- Zn2C [P63/mmc]: SevenNet-0 (machine-learned potential) (remark: without LO-TO splitting) top optical phonon 419 cm⁻¹
- InAlP2 [I-42d]: LDA (remark: without LO-TO splitting) top optical phonon 446 cm⁻¹
- Mg2Cd2ZnTe5 [R3m], +3.38% shear strain between [0001] and [1-100]: PBEsol (remark: without LO-TO splitting) top optical phonon 276 cm⁻¹
- LaSc2In3 [P4/mmm]: r2SCAN (remark: without LO-TO splitting) top optical phonon 197 cm⁻¹
- W4Rh [I4/m]: r2SCAN (remark: without LO-TO splitting) top optical phonon 195 cm⁻¹
- Li2CdSnS3Se [Cm]: r2SCAN (remark: without LO-TO splitting) top optical phonon 370 cm⁻¹
- Ba4TeSI2 [P2/m]: PBEsol (remark: without LO-TO splitting) top optical phonon 190 cm⁻¹
- ThTlInF6 [P-6], +1.5% biaxial strain in the (0001) plane: r2SCAN (remark: without LO-TO splitting) top optical phonon 435 cm⁻¹
- Ba2OsH6 [Fm-3m]: WC (remark: without LO-TO splitting) top optical phonon 1853 cm⁻¹
- AlYO3 [P21/m]: MACE-MPA-0 (machine-learned potential) (remark: without LO-TO splitting) top optical phonon 668 cm⁻¹
- KSr2O6I [R-3], -1.5% biaxial strain in the (11-20) plane: PBEsol (remark: without LO-TO splitting) top optical phonon 701 cm⁻¹
- B3PAsSb [Imm2], at 6 GPa: PBEsol (remark: without LO-TO splitting) top optical phonon 753 cm⁻¹
- Hg2Cd2Se3Te [Pm], +0.75% biaxial strain in the (100) plane: r2SCAN (remark: without LO-TO splitting) top optical phonon 181 cm⁻¹
- Co3Ni [Pm-3m]: LDA (remark: without LO-TO splitting) top optical phonon 271 cm⁻¹
- hexagonal diamond Si [P63/mmc]: PBEsol (remark: without LO-TO splitting) top optical phonon 503 cm⁻¹ [measured: highest zone-centre phonon = 516 cm⁻¹ (4-layer polytype, powder, Raman at room temperature)]
- ZnPb4Se2Te3 [I-4m2], on the lattice of ZnHg4Se2Te3: MACE-MPA-0 (machine-learned potential) (remark: without LO-TO splitting) top optical phonon 231 cm⁻¹
- Ir2CuZn [C2/m]: PET-OMat-S (machine-learned potential) (remark: without LO-TO splitting) top optical phonon 241 cm⁻¹
- WGe2 [P6222], on the lattice of CrGe2: HSE06 (remark: without LO-TO splitting) top optical phonon 310 cm⁻¹
- rock-salt GaN [Fm-3m]: PBEsol (remark: without LO-TO splitting) top optical phonon 242 cm⁻¹ [measured: GaN (F-43m): highest zone-centre phonon = 552 cm⁻¹]
- AlB2P2As [Imm2], at 5 GPa: PBEsol (remark: without LO-TO splitting) top optical phonon 715 cm⁻¹
- Hf3S5Se [R3]: optB88-vdW (remark: without LO-TO splitting) top optical phonon 323 cm⁻¹
- RuPb2 [I4/mcm], at 1.5 GPa: PET-MAD-S 1.6 (machine-learned potential) (remark: without LO-TO splitting) top optical phonon 171 cm⁻¹
- InGaAlP3 [P63mc]: PBEsol (remark: without LO-TO splitting) top optical phonon 445 cm⁻¹
- Hf2RuAu [Fm-3m], on the lattice of Hf2RuCu: PBEsol (remark: without LO-TO splitting) top optical phonon 163 cm⁻¹
- rock-salt TaC [Fm-3m], -1.5% biaxial strain in the (110) plane, other dimensions held: HSE06 (remark: without LO-TO splitting) top optical phonon 623 cm⁻¹
- V2MoO8 [Cmm2], -2.25% uniaxial strain along [010]: PBEsol (remark: without LO-TO splitting) top optical phonon 992 cm⁻¹
- W2Nb [Cmcm], -2.4% biaxial strain in the (100) plane: PET-OMAD-S (machine-learned potential) (remark: without LO-TO splitting) top optical phonon 265 cm⁻¹
- NbW4Mo [C2/m], at 6 GPa: r2SCAN (remark: without LO-TO splitting) top optical phonon 282 cm⁻¹
- Rh2PtNiAl4 [R-3m]: PBEsol (remark: without LO-TO splitting) top optical phonon 335 cm⁻¹
- Ca2PdAu [Fm-3m], +1% biaxial strain in the (110) plane: r2SCAN (remark: without LO-TO splitting) top optical phonon 213 cm⁻¹
- Ca4N2HI [R-3m]: r2SCAN (remark: without LO-TO splitting) top optical phonon 800 cm⁻¹
- CaAg2GeS4 [I222]: PET-OMat-S (machine-learned potential) (remark: without LO-TO splitting) top optical phonon 360 cm⁻¹